Calculations on Ge6SeTe5 in Cm (-1% biaxial strain in the (001) plane) with DFT-r2SCAN yield an effective mass of electrons of 0.22 m_e.
With PET-OMat-S (machine-learned potential), we obtain for orthorhombic Bi$_{3}$PdPt$_{2}$Lu$_{3}$ in Imm2 a compression modulus of 88 GPa.
Calculations on trigonal Mo$_{2}$S$_{3}$Se in P3m1 (-3% biaxial strain in the (0001) plane) with DFT (LDA) yield a calculated E$_{gap}$ of 0.74 eV. As measured, Mo2S3Se (alloy, P63/mmc) has an optical gap of 1.79 eV (1 layer, photoluminescence).
Calculations on trigonal ReMoW$_{2}$S$_{8}$ in P3m1 (-2.4% biaxial strain in the (0001) plane) with r2SCAN+rVV10 yield a density of states within about 0.4 eV of the Fermi energy of 0.209 states/eV per atom.
With PET-OMAD-S (machine-learned potential), we obtain for trigonal Al$_{6}$NP$_{3}$Sb$_{2}$ in P3m1 a lowest optical phonon frequency at Γ (imaginary shown as negative) of 29.18 cm^-1.
Calculations on rhombohedral NiCoTiSi$_{3}$ in R3m with DFT-PBE yield a calculated E$_{gap}$ of 0.00 eV.
Calculations on orthorhombic TiBaSe$_{2}$H$_{2}$ in Pmm2 with PET-OMat-S (machine-learned potential) yield an E$_{f}$ of -0.84 eV atom⁻¹.
Calculations on monoclinic Mo$_{2}$AlAgO$_{8}$ in P2/c with DFT-PBEsol yield a hole effective mass (harmonic mean over directions) of 2.163 m_e.